* Mn4NiRh2Pd (P4/mmm, tetragonal): DFT-r2SCAN largest site-resolved magnetic moment 3.97 μ_B, magnitude of the spin polarization at the Fermi level 39 %, ferromagnetic stabilization energy relative to the lowest competing magnetic order 5 meV per magnetic atom
* BaNiF4 (Cmc21, orthorhombic): r2SCAN+rVV10 largest site-resolved magnetic moment 1.68 μ_B, magnetization 0.00 T, ferromagnetic stabilization energy relative to the lowest competing magnetic order -52 meV per magnetic atom [experiment: ordered moment 2 μB (for Ni, approximate, moments along b)]
* LaUO4 (I41/amd): DFT-r2SCAN largest site-resolved magnetic moment 0.97 μ_B, magnetization 0.14 T, ferromagnetic stabilization energy relative to the lowest competing magnetic order 4 meV per magnetic atom
* Li3Cr3Te4I4 (R3m, rhombohedral): DFT-r2SCAN (remark: the magnetic order is undecided) largest site-resolved magnetic moment 3.25 μ_B, magnetization 0.26 T, ferromagnetic stabilization energy relative to the lowest competing magnetic order 0.2 meV per magnetic atom
* BaMn2Bi2 (I4/mmm): r2SCAN+rVV10 largest site-resolved magnetic moment 4.25 μ_B, magnetization 0.00 T, ferromagnetic stabilization energy relative to the lowest competing magnetic order -260 meV per magnetic atom [experiment: ordered moment 3.83 μB (ThCr2Si2-type, single crystal, for Mn, 4 K, single-crystal neutron diffraction)]
* GdRh4Pb (F-43m, cubic): DFT-r2SCAN largest site-resolved magnetic moment 7.06 μ_B, magnetization 0.76 T, magnitude of the spin polarization at the Fermi level 13 %, ferromagnetic stabilization energy relative to the lowest competing magnetic order 1 meV per magnetic atom
* FeNiPt2 (P4/mmm, tetragonal): r2SCAN+rVV10 largest site-resolved magnetic moment 3.47 μ_B, magnetization 1.12 T, magnitude of the spin polarization at the Fermi level 51 %, ferromagnetic stabilization energy relative to the lowest competing magnetic order 33 meV per magnetic atom
* B8 MnO: DFT-HSE06 largest site-resolved magnetic moment 4.23 μ_B, magnetization 0.00 T, ferromagnetic stabilization energy relative to the lowest competing magnetic order -153 meV per magnetic atom [experiment: MnO (Fm-3m): ordered moment 4.79 μB (for Mn)]